Simulation summary

GW (G₀W₀@PBE) predicts that Cd2STe in P-4m2 has a calculated band gap E$_g$ of 1.10 eV.
WC predicts that B$_2$AsSb in R3m, #160 (+2% uniaxial strain along [0001]) has a calculated band gap E$_g$ of 0.54 eV.
HSE06@PBE gives Ta$_2$O$_5$ (tantalum pentoxide) in Pbam, #55 a calculated band gap E$_g$ of 4.83 eV. In the lab, Ta2O5 (phase not stated) shows a band gap of 3.9 eV.
r2SCAN predicts that ZrSSe in Cm, #8 has a calculated band gap E$_g$ of 0.85 eV. Experimentally, ZrSSe (alloy, P-3m1) has a band gap of 1.32 eV (optical absorption).
LDA gives Sn3Ge6Si in R3m (-1% biaxial strain in the (0001) plane) a calculated band gap E$_g$ of 0.00 eV.
r2SCAN predicts that LaPd2Ge2 in I4/mmm (+3% uniaxial strain along [100], other dimensions held) has a calculated band gap E$_g$ of 0.00 eV. Experiment gives unstrained LaPd2Ge2 (I4/mmm) a band gap of 0 eV (a metal, no gap).
RPBE gives a two-dimensional (2D) nanosheet of WTe$_2$ (tungsten ditelluride) a calculated band gap E$_g$ of 0.99 eV.
GW (G₀W₀@PBE) gives CdS (cadmium sulfide) in F-43m, #216 (on the lattice of CdSe) a calculated band gap E$_g$ of 1.35 eV. In the lab, unstrained CdS (P63mc) shows a band gap of 2.42 eV.
PBE gives AlIn$_2$N$_3$ in Cmc2$_1$, #36 a calculated band gap E$_g$ of 1.00 eV.
rVV10 predicts that ordered GaTe$_{0.5}$Se$_{0.5}$ in P-6m2, #187 (at 3 GPa) has a calculated band gap E$_g$ of 0.00 eV. When GaTe0.5Se0.5 (alloy, monoclinic, C2/m) is measured, the band gap is 1.8 eV (nanostructure, photoluminescence).
PBE+D3(BJ) gives PtSnS$_4$ in C2/m, #12 (+2% biaxial strain in the (100) plane, other dimensions held) a calculated band gap E$_g$ of 0.59 eV.
PBE0@PBE predicts that In$_2$BP$_2$As in Imm2, #44 has a calculated band gap E$_g$ of 1.59 eV.
rev-vdW-DF2 predicts that PtHfS$_2$Se$_2$ in P2/m, #10 has a calculated band gap E$_g$ of 0.43 eV.
PBE gives ordered MoS$_{0.5}$Se$_{1.5}$ in P3m1, #156 a calculated band gap E$_g$ of 0.67 eV.
HSE06@PBE predicts that ordered Ga$_{0.5}$Al$_{0.5}$N in P3m1, #156 has a calculated band gap E$_g$ of 4.06 eV.
PBEsol predicts that beta′-AgZn in Pm-3m (-2.25% biaxial strain in the (001) plane, other dimensions held) has a calculated band gap E$_g$ of 0.00 eV. When unstrained AgZn (phase not stated) is measured, the band gap is 0 eV (metallic, no gap).